Relaxed structures from a DFT study of Sn on Se's site in PbSe (Fm-3m)

They can include metastable forms and reference structures, such as a clean host or a free molecule. Learned potentials proposed many of the starting structures, and made any amorphous part.

A periodic cell (Pb27Se26Sn, charge -2), relaxed in r2SCAN+rVV10:
54
Lattice="9.2109 0 -9.2109 0 9.2109 -9.2109 9.2109 9.2109 0" pbc="T T T"
Pb 9.239 9.228 -18.399
Pb 12.299 12.282 -18.349
Pb 12.284 9.275 -15.351
Pb 15.278 12.275 -15.379
Pb 12.273 15.284 -15.361
Se 15.392 15.373 -15.371
Se 9.183 9.192 -15.33
Pb 9.287 12.283 -15.338
Sn 12.286 12.281 -15.349
Pb 12.256 12.276 -12.355
Se 9.184 6.159 -12.25
Se 6.135 9.193 -12.292
Pb 9.215 9.227 -12.29
Pb 15.326 9.22 -12.309
Se 15.369 12.279 -12.267
Pb 9.212 15.337 -12.293
Pb 15.321 15.333 -12.315
Se 12.268 9.186 -12.242
Se 9.172 12.286 -12.238
Se 12.265 15.375 -12.245
Se 6.19 12.283 -9.252
Se 9.205 3.077 -9.222
Pb 3.079 6.12 -9.188
Pb 9.233 6.134 -9.193
Se 6.177 6.156 -9.24
Se 12.307 6.166 -9.245
Se 3.098 9.19 -9.242
Pb 6.137 9.226 -9.209
Se 9.23 9.202 -9.196
Pb 12.295 9.236 -9.182
Se 15.39 9.198 -9.239
Pb 9.251 12.286 -9.174
Se 12.296 12.284 -9.17
Pb 15.351 12.281 -9.216
Pb 6.134 15.336 -9.213
Se 9.229 15.373 -9.198
Pb 6.105 6.11 -6.158
Se 6.184 9.185 -6.158
Pb 15.323 9.231 -6.153
Se 6.109 3.068 -6.144
Pb 0.026 6.119 -6.137
Se 3.076 6.092 -6.138
Se 9.181 6.167 -6.121
Pb 9.243 9.238 -6.132
Se 12.288 9.259 -6.138
Se 9.255 12.285 -6.132
Pb 12.282 12.28 -6.142
Se 3.068 3.07 -3.105
Pb 6.097 3.066 -3.116
Pb 3.055 6.112 -3.106
Se 6.133 6.154 -3.083
Pb 12.271 9.23 -3.1
Pb 9.21 12.282 -3.073
Se 9.187 9.201 -3.038

A periodic cell (Pb27Se26Sn, atomic moments summing to 1.1 μB), relaxed in r2SCAN+rVV10:
54
Lattice="9.2109 0 -9.2109 0 9.2109 -9.2109 9.2109 9.2109 0" pbc="T T T"
Pb 9.233 6.179 -15.353
Pb 15.328 18.392 -15.355
Se 9.209 9.238 -15.34
Sn 12.296 12.308 -15.337
Se 15.393 15.355 -15.331
Pb 9.202 3.073 -12.272
Se 9.227 6.145 -12.261
Pb 12.282 6.172 -12.305
Se 6.165 9.224 -12.258
Pb 9.213 9.202 -12.296
Pb 6.17 12.277 -12.253
Se 9.239 12.291 -12.274
Pb 15.347 15.359 -12.287
Pb 12.278 18.392 -12.306
Se 12.303 9.234 -12.242
Pb 12.298 12.274 -12.197
Se 15.387 12.289 -12.248
Se 12.304 15.356 -12.241
Pb 6.151 3.071 -9.22
Se 9.209 3.081 -9.213
Se 6.162 6.144 -9.196
Se 12.297 6.14 -9.213
Pb 3.069 6.177 -9.19
Pb 9.211 6.155 -9.211
Pb 15.342 6.15 -9.201
Se 3.083 9.234 -9.214
Pb 6.126 9.201 -9.211
Se 9.221 9.227 -9.202
Pb 12.275 9.182 -9.193
Se 15.371 9.226 -9.196
Se 6.147 12.29 -9.185
Pb 9.187 12.287 -9.234
Se 12.284 12.297 -9.198
Se 9.222 15.356 -9.202
Pb 9.208 18.412 -9.213
Pb 9.144 3.077 -6.159
Pb 3.076 3.081 -6.134
Se 6.158 3.087 -6.107
Se 3.091 6.09 -6.121
Se 9.209 6.142 -6.127
Pb 6.116 6.17 -6.14
Pb 12.274 6.186 -6.145
Pb 3.072 9.201 -6.141
Se 6.181 9.234 -6.121
Pb 9.23 9.186 -6.146
Se 12.298 9.306 -6.126
Pb 6.223 12.272 -6.126
Se 9.225 12.299 -6.138
Se 3.106 3.087 -3.053
Pb 9.222 6.152 -3.08
Pb 6.136 9.197 -3.074
Se 9.227 9.228 -3.051
Se 6.167 6.143 -3.045
Pb 3.049 3.071 -0.07

A periodic cell (Pb27Se26Sn, charge +2), relaxed in r2SCAN+rVV10 with forces of up to 0.23 eV/Å left:
54
Lattice="9.2109 0 -9.2109 0 9.2109 -9.2109 9.2109 9.2109 0" pbc="T T T"
Sn 12.863 13.681 -15.936
Se 9.214 9.206 -15.376
Se 15.104 15.177 -15.388
Pb 9.168 6.169 -15.324
Pb 12.249 9.347 -15.306
Se 9.232 6.086 -12.306
Se 6.138 9.14 -12.299
Pb 9.228 9.146 -12.284
Se 12.297 9.2 -12.301
Pb 6.213 12.196 -12.251
Se 9.25 12.242 -12.322
Se 15.402 12.213 -12.321
Pb 15.358 15.283 -12.252
Pb 12.264 6.165 -12.228
Pb 3.089 9.197 -12.224
Pb 12.307 12.226 -12.2
Pb 9.117 15.302 -12.178
Se 12.305 15.262 -12.04
Se 12.329 12.194 -9.358
Se 9.249 3.002 -9.264
Se 6.178 12.198 -9.253
Pb 9.184 12.196 -9.28
Pb 15.395 12.194 -9.25
Pb 6.192 15.29 -9.254
Se 6.144 6.052 -9.218
Pb 9.194 6.074 -9.206
Se 3.077 9.104 -9.23
Pb 6.188 9.124 -9.241
Se 9.222 9.141 -9.218
Se 15.361 9.132 -9.225
Pb 12.313 9.172 -9.173
Se 9.218 15.277 -9.199
Pb 9.197 18.356 -9.218
Pb 3.072 6.094 -9.109
Se 12.313 5.967 -8.967
Se 12.378 9.697 -6.262
Se 6.278 2.983 -6.188
Pb 9.124 3.019 -6.163
Se 8.978 6.073 -6.166
Se 6.143 9.102 -6.154
Pb 9.159 9.214 -6.153
Pb 15.317 9.174 -6.155
Se 9.297 12.285 -6.206
Pb 3.054 3.246 -6.13
Pb 6.049 6.102 -6.133
Pb 6.351 12.062 -6.133
Se 2.937 6.508 -6.008
Pb 11.672 6.845 -5.512
Se 3.134 3.057 -3.157
Se 6.124 6.065 -3.08
Se 9.222 9.174 -3.094
Pb 9.199 12.233 -3.059
Pb 6.161 9.146 -3.046
Pb 3.062 2.845 -0.215

A periodic cell (Pb27Se26Sn, charge +2, atomic moments summing to 1.1 μB), relaxed in r2SCAN+rVV10:
54
Lattice="9.2109 0 -9.2109 0 9.2109 -9.2109 9.2109 9.2109 0" pbc="T T T"
Pb 18.408 18.407 -18.414
Se 9.184 9.214 -15.389
Sn 12.878 12.869 -15.439
Se 14.915 14.878 -15.377
Pb 9.255 6.192 -15.333
Pb 6.179 9.138 -15.315
Se 9.181 6.132 -12.335
Se 6.124 9.171 -12.315
Pb 9.236 9.194 -12.255
Se 12.279 9.274 -12.335
Se 15.398 12.211 -12.282
Se 9.245 12.285 -12.333
Se 12.234 15.427 -12.314
Pb 9.257 3.078 -12.215
Pb 6.153 6.097 -12.232
Pb 12.3 6.219 -12.202
Pb 3.101 9.248 -12.202
Pb 6.207 12.234 -12.167
Pb 12.327 12.326 -12.225
Pb 9.218 15.368 -12.197
Pb 9.202 12.276 -9.285
Se 12.245 12.327 -9.255
Se 9.173 3.06 -9.237
Se 6.056 6.071 -9.249
Pb 3.064 6.197 -9.227
Pb 9.181 6.151 -9.224
Se 12.195 6.182 -9.238
Pb 6.146 9.145 -9.217
Se 9.148 9.201 -9.236
Se 15.284 9.152 -9.205
Se 3.007 9.252 -9.228
Pb 12.284 9.254 -9.243
Se 6.101 12.206 -9.212
Pb 15.357 12.226 -9.229
Pb 6.104 15.265 -9.163
Se 9.127 15.328 -9.23
Se 6.28 2.886 -6.157
Se 9.072 6.122 -6.179
Se 2.933 6.336 -6.172
Se 6.107 9.008 -6.157
Se 12.27 9.45 -6.186
Se 9.402 12.292 -6.194
Pb 9.161 3.03 -6.135
Pb 3.156 3.175 -6.096
Pb 6.161 6.076 -6.086
Pb 12.017 6.576 -6.069
Pb 3.121 9.228 -6.115
Pb 9.241 9.19 -6.127
Pb 6.541 11.931 -6.01
Se 3.105 3.136 -3.114
Se 6.1 6.073 -3.086
Se 9.199 9.22 -3.123
Pb 6.186 9.128 -2.968
Pb 3.039 3.097 -0.106

A periodic cell (Pb27Se26Sn, charge +4), relaxed in r2SCAN+rVV10 with forces of up to 0.13 eV/Å left:
54
Lattice="9.2109 0 -9.2109 0 9.2109 -9.2109 9.2109 9.2109 0" pbc="T T T"
Pb 18.365 18.35 -18.404
Sn 13.509 13.402 -16.596
Se 15.215 15.266 -15.469
Se 9.184 9.189 -15.359
Pb 9.1 12.214 -15.299
Pb 18.38 15.348 -15.315
Pb 15.353 18.366 -15.318
Se 9.201 6.11 -12.28
Se 6.107 9.212 -12.266
Se 12.261 9.19 -12.264
Se 9.199 12.264 -12.279
Pb 12.259 6.138 -12.216
Pb 6.149 6.16 -12.224
Pb 9.184 9.161 -12.239
Pb 15.358 9.158 -12.213
Pb 12.231 12.212 -12.166
Pb 6.154 12.257 -12.245
Se 15.349 12.272 -12.218
Pb 18.363 12.27 -12.227
Pb 9.177 15.342 -12.235
Se 12.266 15.347 -12.216
Pb 12.284 18.349 -12.217
Se 12.253 12.234 -9.276
Pb 6.113 3.075 -9.183
Se 9.133 3.054 -9.225
Se 6.14 6.198 -9.223
Pb 9.169 6.153 -9.202
Se 3.027 9.143 -9.206
Pb 12.271 9.141 -9.189
Pb 6.151 9.201 -9.195
Se 9.182 9.207 -9.202
Se 15.308 9.303 -9.183
Pb 9.176 12.248 -9.216
Se 6.09 12.439 -9.172
Se 9.254 15.326 -9.201
Pb 12.27 15.329 -9.186
Se 12.38 6.043 -9.092
Se 9.289 12.257 -6.151
Pb 3.051 3.046 -6.093
Se 6.209 3.034 -6.12
Pb 6.149 6.134 -6.111
Se 9.151 6.13 -6.14
Se 3.018 6.209 -6.098
Pb 3.016 9.069 -6.064
Pb 9.163 9.141 -6.117
Se 6.117 9.158 -6.115
Se 12.258 9.258 -6.138
Pb 12.013 6.475 -5.848
Pb 6.486 11.988 -5.806
Se 3.068 3.054 -3.137
Se 6.113 6.124 -3.121
Se 9.195 9.213 -3.072
Pb 2.717 2.764 -0.337
Pb 6.318 6.327 -0.161

A periodic cell (Pb27Se26Sn, charge -1, atomic moments summing to 0.6 μB), relaxed in r2SCAN+rVV10 with forces of up to 0.16 eV/Å left:
54
Lattice="9.2109 0 -9.2109 0 9.2109 -9.2109 9.2109 9.2109 0" pbc="T T T"
Pb 12.284 9.264 -15.364
Sn 12.292 12.281 -15.363
Pb 12.265 15.296 -15.38
Se 15.398 15.364 -15.354
Se 9.197 9.206 -15.344
Pb 9.249 12.288 -15.317
Se 9.217 6.151 -12.27
Se 6.155 9.205 -12.279
Pb 9.211 9.203 -12.306
Se 9.218 12.287 -12.27
Pb 12.217 12.27 -12.341
Se 15.392 12.282 -12.258
Pb 18.397 12.281 -12.285
Pb 15.324 15.334 -12.318
Se 12.291 15.371 -12.251
Se 12.291 9.202 -12.25
Se 9.206 3.077 -9.231
Se 6.168 6.149 -9.217
Pb 9.219 6.139 -9.218
Pb 15.34 6.145 -9.221
Se 12.304 6.153 -9.24
Pb 0.014 9.22 -9.21
Se 3.093 9.202 -9.24
Pb 6.129 9.201 -9.222
Se 9.225 9.212 -9.209
Pb 12.276 9.213 -9.208
Se 15.378 9.207 -9.218
Pb 3.112 12.288 -9.191
Se 6.167 12.283 -9.217
Pb 9.222 12.283 -9.215
Se 12.282 12.282 -9.18
Pb 15.356 12.28 -9.249
Se 9.225 15.361 -9.209
Pb 12.278 15.35 -9.214
Pb 0.014 6.145 -6.159
Pb 6.108 6.136 -6.159
Pb 9.23 9.212 -6.161
Pb 15.329 9.204 -6.158
Pb 6.095 12.265 -6.217
Se 9.251 12.284 -6.154
Pb 12.277 12.279 -6.163
Se 6.132 3.074 -6.12
Se 3.087 6.088 -6.139
Se 9.198 6.152 -6.134
Se 6.187 9.202 -6.144
Se 12.296 9.268 -6.142
Se 3.103 3.076 -3.098
Pb 6.116 3.066 -3.103
Pb 3.061 6.135 -3.115
Se 6.157 6.149 -3.066
Pb 9.212 6.146 -3.093
Pb 6.119 9.217 -3.101
Se 9.216 9.211 -3.059
Pb 12.274 9.207 -3.108

A periodic cell (Pb27Se26Sn, charge +1, atomic moments summing to 0.5 μB), relaxed in r2SCAN+rVV10:
54
Lattice="9.2109 0 -9.2109 0 9.2109 -9.2109 9.2109 9.2109 0" pbc="T T T"
Pb 9.223 6.197 -15.37
Se 9.215 9.251 -15.351
Pb 15.331 18.351 -15.352
Sn 12.298 12.29 -15.343
Se 15.402 15.336 -15.307
Pb 9.2 3.074 -12.266
Se 9.256 6.142 -12.274
Pb 6.149 6.154 -12.274
Pb 12.29 6.188 -12.314
Pb 9.211 9.185 -12.308
Se 9.278 12.296 -12.3
Pb 12.284 18.357 -12.308
Se 6.18 9.236 -12.245
Se 12.324 9.249 -12.245
Pb 6.208 12.277 -12.21
Pb 12.296 12.259 -12.158
Se 15.407 12.291 -12.231
Se 12.33 15.339 -12.237
Pb 9.153 12.284 -9.271
Pb 6.157 3.071 -9.224
Se 9.201 3.081 -9.225
Se 6.154 6.137 -9.171
Se 12.287 6.115 -9.205
Pb 3.055 6.192 -9.202
Pb 9.193 6.159 -9.234
Pb 15.333 6.165 -9.199
Pb 12.258 9.141 -9.212
Se 3.075 9.245 -9.214
Pb 6.116 9.183 -9.215
Se 9.223 9.237 -9.208
Se 15.358 9.235 -9.174
Se 6.122 12.292 -9.15
Se 12.271 12.294 -9.195
Se 9.224 15.344 -9.205
Pb 12.268 6.194 -6.153
Pb 3.067 9.143 -6.155
Pb 9.221 9.141 -6.17
Se 9.229 12.298 -6.154
Se 6.16 3.093 -6.093
Pb 9.099 3.07 -6.148
Se 3.102 6.041 -6.115
Se 9.221 6.119 -6.139
Pb 6.11 6.186 -6.134
Se 6.189 9.249 -6.103
Se 12.302 9.308 -6.127
Pb 6.267 12.249 -6.125
Pb 12.284 12.25 -6.142
Se 3.129 3.093 -3.057
Pb 9.224 6.169 -3.09
Pb 6.149 9.187 -3.061
Se 9.254 9.239 -3.07
Se 6.186 6.129 -3.029
Pb 3.055 3.062 -0.117
Pb 9.187 9.19 -0.029

A periodic cell (Pb27Se26Sn, charge +4), relaxed in r2SCAN+rVV10:
54
Lattice="9.2109 0 -9.2109 0 9.2109 -9.2109 9.2109 9.2109 0" pbc="T T T"
Pb 9.206 6.202 -15.383
Se 15.415 15.38 -15.308
Se 9.406 9.323 -15.2
Sn 11.102 11.171 -14.057
Se 12.258 9.327 -12.355
Se 9.307 6.071 -12.281
Pb 6.21 6.231 -12.291
Pb 12.302 6.221 -12.291
Se 9.304 12.156 -12.288
Se 12.374 15.442 -12.257
Se 6.134 9.26 -12.248
Pb 6.205 12.329 -12.245
Se 15.486 12.318 -12.236
Pb 9.053 9.061 -12.14
Pb 12.681 12.611 -11.888
Pb 3.074 6.224 -9.277
Pb 9.206 6.194 -9.279
Se 3.135 9.216 -9.264
Pb 6.175 9.225 -9.261
Pb 12.296 9.218 -9.278
Pb 6.239 3.09 -9.246
Se 9.253 3.094 -9.236
Se 6.195 6.149 -9.169
Se 12.344 6.173 -9.187
Se 15.407 9.251 -9.174
Se 6.19 12.308 -9.177
Pb 9.221 12.315 -9.229
Se 9.287 15.366 -9.187
Se 9.281 9.24 -9.138
Se 12.311 12.299 -9.079
Pb 8.873 3.366 -6.437
Pb 3.321 8.853 -6.444
Pb 3.114 3.103 -6.171
Pb 6.185 6.213 -6.162
Pb 12.326 6.261 -6.218
Se 12.381 9.12 -6.162
Pb 9.181 9.23 -6.174
Pb 15.383 9.209 -6.178
Pb 6.266 12.345 -6.173
Se 6.061 3.108 -6.086
Se 3.126 6.065 -6.107
Se 9.276 6.216 -6.132
Se 6.223 9.232 -6.106
Se 9.152 12.348 -6.131
Pb 3.074 0.038 -3.106
Pb 0.071 3.084 -3.069
Pb 9.213 6.164 -3.083
Pb 6.181 9.216 -3.091
Se 3.143 3.137 -2.95
Se 6.217 6.161 -3.043
Se 9.256 9.173 -3.025
Pb 3.153 3.143 -0.085
Pb 9.21 9.21 -0.056
Pb 6.179 6.196 -0.049

A periodic cell (Pb27Se26Sn, charge +2), relaxed in r2SCAN+rVV10 with forces of up to 0.12 eV/Å left:
54
Lattice="9.2109 0 -9.2109 0 9.2109 -9.2109 9.2109 9.2109 0" pbc="T T T"
Sn 12.825 12.812 -16.634
Pb 12.183 9.239 -15.437
Pb 9.206 12.271 -15.352
Pb 9.198 6.198 -15.309
Se 9.245 9.23 -15.297
Se 15.428 15.424 -15.233
Pb 15.633 12.356 -15.118
Pb 12.157 12.182 -12.359
Pb 9.114 9.177 -12.287
Se 12.302 9.185 -12.257
Pb 15.277 9.199 -12.279
Pb 18.369 12.265 -12.253
Se 9.25 6.12 -12.182
Pb 6.1 6.171 -12.225
Se 6.135 9.226 -12.153
Se 9.228 12.271 -12.206
Se 12.307 15.38 -12.212
Se 15.419 12.297 -12.145
Se 12.099 12.06 -9.511
Pb 12.115 9.085 -9.305
Pb 12.132 15.193 -9.268
Pb 9.05 6.085 -9.181
Pb 15.254 6.125 -9.196
Pb 18.147 9.037 -9.216
Pb 5.992 9.139 -9.171
Pb 9.061 12.205 -9.238
Pb 15.159 12.227 -9.174
Se 6.065 6.092 -9.077
Se 2.987 8.898 -9.132
Se 9.14 9.148 -9.134
Se 15.222 9.165 -9.086
Se 9.134 15.237 -9.105
Se 8.886 2.991 -9.042
Se 12.208 5.765 -9.014
Se 5.854 12.25 -8.979
Pb 12.297 12.353 -6.257
Pb 6.128 0.028 -6.101
Pb 6.127 6.214 -6.089
Se 9.291 6.176 -6.051
Pb 9.124 9.183 -6.131
Se 12.335 9.37 -6.134
Se 6.349 3.137 -5.989
Se 3.12 6.375 -6.049
Pb 12.294 6.418 -6.015
Se 6.176 9.279 -6.027
Se 9.355 12.318 -6.034
Se 3.255 3.156 -3.445
Pb 12.219 9.194 -3.179
Pb 3.026 6.139 -3.147
Pb 9.136 6.136 -3.075
Pb 6.116 3.1 -3.033
Se 6.169 6.17 -2.954
Se 9.246 9.198 -2.983
Pb 2.376 2.466 -0.62

A periodic cell (Pb27Se26Sn, charge +2), relaxed in r2SCAN+rVV10 with forces of up to 0.12 eV/Å left:
54
Lattice="9.2109 0 -9.2109 0 9.2109 -9.2109 9.2109 9.2109 0" pbc="T T T"
Se 9.221 9.24 -15.382
Pb 12.388 9.341 -15.364
Sn 12.756 12.911 -15.45
Se 14.799 14.751 -15.357
Pb 9.289 6.218 -15.344
Pb 15.376 18.349 -15.325
Pb 9.194 3.08 -12.274
Se 9.178 6.142 -12.33
Pb 3.088 9.231 -12.263
Se 6.144 9.152 -12.28
Pb 9.221 9.191 -12.301
Se 12.292 9.329 -12.301
Se 9.272 12.291 -12.321
Se 12.241 15.447 -12.261
Pb 12.27 6.264 -12.193
Pb 6.231 12.204 -12.198
Se 15.393 12.197 -12.233
Pb 12.259 12.319 -12.194
Pb 15.334 15.281 -12.242
Pb 9.199 15.369 -12.214
Se 9.264 3.058 -9.262
Pb 9.168 12.264 -9.265
Se 12.324 12.372 -9.334
Se 6.093 6.039 -9.242
Pb 9.211 6.137 -9.228
Pb 3.059 6.219 -9.213
Se 12.244 6.199 -9.199
Pb 6.177 9.119 -9.234
Se 15.329 9.123 -9.19
Se 9.2 9.195 -9.238
Pb 12.294 9.213 -9.228
Se 3.052 9.287 -9.242
Se 6.154 12.183 -9.213
Pb 15.403 12.187 -9.211
Pb 6.119 15.252 -9.169
Se 9.175 15.328 -9.242
Pb 9.196 18.396 -9.21
Pb 9.13 3.072 -6.173
Se 9.005 6.117 -6.181
Pb 9.25 9.229 -6.163
Se 12.311 9.591 -6.173
Se 9.412 12.315 -6.201
Se 6.274 2.83 -6.123
Pb 3.084 3.201 -6.127
Pb 6.109 6.029 -6.092
Se 2.943 6.405 -6.137
Se 6.12 8.931 -6.128
Pb 11.92 6.559 -6.04
Pb 6.425 11.877 -6.038
Se 9.219 9.233 -3.119
Se 3.123 3.177 -3.035
Se 6.088 6.044 -3.022
Pb 6.164 9.118 -2.988
Pb 3.078 3.027 -0.148

A periodic cell (Pb64Se63Sn, charge +1, atomic moments summing to 0.6 μB), relaxed in r2SCAN+rVV10:
128
Lattice="-12.2813 0 12.2813 0 12.2813 12.2813 -12.2813 12.2813 0" pbc="T T T"
Pb 0 0 0
Pb -6.137 3.07 3.086
Se -3.067 3.072 3.077
Pb -0.094 3.069 3.067
Pb -9.201 6.131 3.08
Se -6.13 6.138 3.088
Se -9.199 9.193 3.081
Pb -9.207 12.188 3.072
Pb -15.349 12.269 3.081
Se -12.272 12.284 3.075
Pb -9.195 3.071 6.144
Pb -12.267 6.15 6.148
Se -12.262 9.214 6.144
Pb -12.266 12.282 6.148
Se -12.264 15.353 6.146
Se -6.13 3.072 6.151
Se -9.193 6.138 6.15
Pb -6.118 6.147 6.163
Se -3.052 6.14 6.151
Pb -15.334 9.213 6.16
Pb -9.193 9.209 6.166
Se -6.125 9.214 6.155
Pb -3.052 9.213 6.16
Pb -18.399 12.276 6.162
Se -15.334 12.286 6.15
Se -9.194 12.286 6.153
Pb -6.123 12.28 6.158
Pb -15.336 15.354 6.166
Pb -9.193 15.351 6.253
Se -9.204 3.072 9.213
Pb -15.34 6.148 9.223
Se -12.267 6.141 9.217
Se -6.13 6.14 9.229
Pb -9.199 6.155 9.216
Pb -18.402 9.212 9.228
Se -15.339 9.214 9.223
Pb -12.276 9.214 9.216
Se -9.198 9.213 9.221
Pb -6.121 9.212 9.228
Se -3.058 9.213 9.223
Pb -21.481 12.268 9.212
Se -18.412 12.286 9.228
Pb -15.339 12.277 9.223
Se -12.267 12.286 9.216
Pb -9.199 12.269 9.224
Se -6.129 12.285 9.228
Pb -3.058 12.279 9.222
Pb -18.396 15.353 9.226
Se -15.34 15.354 9.222
Pb -12.286 15.353 9.216
Se -9.196 15.352 9.227
Pb -15.339 18.431 9.223
Se -12.267 18.421 9.217
Pb -9.215 3.067 12.185
Se -12.278 3.072 12.284
Pb -18.413 6.149 12.295
Se -15.345 6.141 12.295
Pb -12.279 6.144 12.283
Se -9.205 6.14 12.292
Se -18.418 9.213 12.3
Pb -15.346 9.213 12.286
Se -12.273 9.212 12.289
Pb -9.206 9.214 12.273
Se -6.136 9.212 12.3
Se -21.486 12.283 12.289
Pb -18.414 12.281 12.296
Se -15.345 12.286 12.295
Pb -12.281 12.277 12.281
Se -9.205 12.288 12.295
Pb -6.132 12.276 12.295
Se -3.065 12.285 12.294
Se -18.416 15.352 12.298
Pb -15.347 15.353 12.277
Se -12.269 15.354 12.294
Pb -9.207 15.352 12.295
Se -6.138 15.353 12.3
Pb -3.075 15.353 12.277
Pb -18.416 18.422 12.296
Se -15.345 18.421 12.296
Pb -12.281 18.43 12.282
Se -9.205 18.418 12.296
Pb -15.346 21.494 12.286
Se -12.273 21.496 12.289
Se -12.27 6.141 15.358
Pb -15.347 6.155 15.363
Pb -9.203 6.233 15.361
Pb -18.394 9.208 15.369
Se -15.34 9.213 15.363
Pb -12.288 9.216 15.356
Se -9.201 9.229 15.361
Se -18.408 12.286 15.367
Pb -15.337 12.269 15.363
Se -12.265 12.288 15.357
Pb -9.2 12.29 15.36
Se -6.132 12.288 15.368
Pb -18.31 15.349 15.37
Sn -21.481 15.353 15.361
Se -15.334 15.352 15.367
Pb -12.267 15.353 15.356
Se -9.2 15.352 15.361
Se -18.407 18.422 15.369
Pb -15.338 18.436 15.364
Se -12.265 18.418 15.357
Pb -18.394 21.493 15.369
Se -15.34 21.494 15.363
Pb -12.288 21.489 15.356
Se -12.262 9.212 18.425
Se -15.334 12.285 18.432
Pb -12.267 12.277 18.43
Se -9.193 12.288 18.429
Se -18.404 15.352 18.439
Pb -15.331 15.353 18.446
Se -12.261 15.354 18.424
Pb -24.548 18.424 18.429
Se -21.475 18.422 18.436
Pb -18.403 18.422 18.44
Se -15.333 18.423 18.433
Pb -21.474 21.494 18.448
Se -18.407 21.492 18.436
Se -12.267 12.285 21.497
Pb -18.398 15.353 21.512
Se -15.341 15.354 21.503
Pb -12.285 15.353 21.488
Pb -21.48 18.436 21.506
Se -18.41 18.422 21.51
Pb -24.557 21.495 21.497
Se -21.48 21.494 21.502
Pb -21.487 21.487 24.554

A periodic cell (Pb64Se63Sn, charge -2), relaxed in r2SCAN+rVV10:
128
Lattice="-12.2813 0 12.2813 0 12.2813 12.2813 -12.2813 12.2813 0" pbc="T T T"
Pb -3.058 3.071 0.021
Pb -6.139 6.135 0.005
Pb -9.201 9.21 0.024
Pb -3.067 0.02 3.073
Se -3.147 3.072 3.072
Pb -9.208 6.136 3.073
Se -6.132 6.141 3.069
Pb -3.066 6.122 3.073
Se -9.207 9.132 3.072
Pb -12.256 9.211 3.078
Pb -6.159 9.211 3.068
Se -12.303 12.259 3.077
Se -6.142 3.071 6.138
Pb -3.077 3.071 6.123
Pb -12.275 6.136 6.14
Se -9.211 6.142 6.148
Pb -6.149 6.132 6.13
Se -3.069 6.145 6.145
Se -12.284 9.213 6.15
Pb -9.212 9.212 6.121
Se -6.138 9.212 6.142
Se -15.351 12.279 6.145
Pb -12.273 12.291 6.138
Se -9.211 12.26 6.169
Se -12.304 15.353 6.169
Se -9.208 3.071 9.133
Pb -9.207 0.02 9.212
Pb -12.259 3.071 9.222
Pb -6.157 3.071 9.203
Pb -15.348 6.135 9.213
Se -12.281 6.144 9.219
Pb -9.207 6.122 9.214
Se -6.135 6.145 9.211
Se -15.349 9.212 9.213
Pb -12.271 9.212 9.218
Se -9.208 9.212 9.213
Pb -6.143 9.212 9.209
Se -3.067 9.211 9.213
Se -18.415 12.279 9.21
Pb -15.348 12.29 9.213
Se -12.28 12.279 9.217
Pb -9.207 12.301 9.213
Se -6.134 12.28 9.209
Se -15.349 15.352 9.213
Pb -12.259 15.353 9.223
Pb -6.157 15.352 9.204
Pb -15.348 18.415 9.213
Se -12.28 18.426 9.216
Pb -9.207 18.403 9.214
Se -9.207 15.353 9.293
Se -12.297 3.071 12.264
Se -15.342 6.144 12.28
Pb -12.261 6.131 12.3
Se -9.202 6.164 12.258
Se -18.411 9.213 12.278
Pb -15.342 9.211 12.29
Se -12.276 9.211 12.285
Pb -9.201 9.211 12.306
Se -6.13 9.21 12.278
Pb -24.543 12.293 12.299
Se -21.483 12.26 12.258
Pb -18.422 12.29 12.289
Se -15.344 12.279 12.281
Pb -12.264 12.291 12.297
Se -9.202 12.281 12.279
Pb -6.139 12.288 12.287
Se -3.061 12.28 12.28
Se -18.392 15.352 12.258
Pb -15.337 15.353 12.302
Se -12.273 15.352 12.288
Pb -9.2 15.351 12.291
Se -6.131 15.352 12.278
Pb -18.423 18.414 12.289
Se -15.344 18.426 12.281
Pb -12.264 18.414 12.297
Se -9.202 18.423 12.28
Pb -15.343 21.493 12.29
Se -12.276 21.494 12.284
Pb -21.485 15.354 12.364
Pb -6.159 9.212 15.349
Se -18.393 12.26 15.35
Pb -18.499 15.353 15.349
Pb -6.144 15.351 15.347
Se -18.393 18.445 15.35
Se -12.303 6.164 15.359
Se -15.348 9.211 15.353
Pb -12.256 9.212 15.359
Se -9.208 9.291 15.354
Pb -15.348 12.301 15.354
Se -12.281 12.282 15.358
Pb -9.206 12.286 15.353
Se -6.132 12.281 15.35
Pb -21.49 12.358 15.355
Pb -24.479 15.351 15.358
Sn -21.489 15.352 15.354
Se -15.268 15.351 15.354
Pb -12.271 15.353 15.36
Se -9.207 15.352 15.354
Pb -21.488 18.346 15.352
Pb -15.348 18.403 15.354
Se -12.282 18.424 15.358
Se -15.349 21.493 15.353
Pb -21.494 15.351 18.343
Pb -15.352 9.212 18.418
Se -12.284 9.211 18.431
Pb -9.212 9.212 18.402
Pb -18.434 12.293 18.408
Se -15.353 12.28 18.427
Pb -12.274 12.288 18.422
Se -9.211 12.282 18.428
Pb -6.15 12.291 18.411
Se -18.399 15.352 18.444
Pb -15.357 15.352 18.404
Se -12.283 15.352 18.43
Pb -9.214 15.353 18.417
Pb -24.554 18.415 18.419
Se -21.493 18.445 18.45
Pb -18.434 18.412 18.409
Se -15.353 18.425 18.427
Se -18.42 21.492 18.423
Pb -15.353 21.493 18.417
Pb -15.348 12.288 21.494
Se -12.281 12.28 21.5
Se -15.349 15.352 21.494
Se -18.415 18.425 21.489
Pb -24.552 21.494 21.499
Se -21.489 21.493 21.494
Pb -18.425 21.492 21.49
